Simulation summary

When the (11-21) facet of La-Ni-Ru-Al compound La3Ni2RuAl3 (P-62m) (nonmagnetic calculation) is calculated with r2SCAN, the surface formation energy is 1.07 J/m^2. We ran r²SCAN+rVV10 on the (110) surface of Mg4Se3S (Pm-3m) and found that its surface formation energy is 0.75 J/m^2. We ran HSE06 on CuV2O6 (I-42d) and found that its computed energy band gap is 3.60 eV. As measured, Mn5SiB2 (I4/mcm) has a saturation moment per atom of 0.7662 μB (polycrystal, 5 K, SQUID magnetometry). We ran r2SCAN on Mn5SiB2 (I4/mcm) and found that its maximum local magnetic moment is 2.39 μ_B, its μ_0M_s is 1.39 T, its magnitude of the spin polarisation P at the Fermi energy is 44 % and its energy advantage of parallel spin alignment over the best alternative arrangement is 56 meV per magnetic atom. When the zinc hafnium ruthenium oxide Zn15Hf16RuO48 (P1) is calculated with HSE06, the computed energy band gap is 3.37 eV. We ran HSE06 on FeRb8Sb7S16 (C2) and found that its computed E_gap with SO coupling is 2.04 eV. When the lead hafnium oxide Pb3HfO8 (P2) is calculated with r2SCAN, the volume is 13.3 Å^3/atom. When the (001) surface of α-Sr2VO4 (I4/mmm) (on: anion) is calculated with r²SCAN+U, the adsorption energy of atomic hydrogen on a surface anion is -0.10 eV.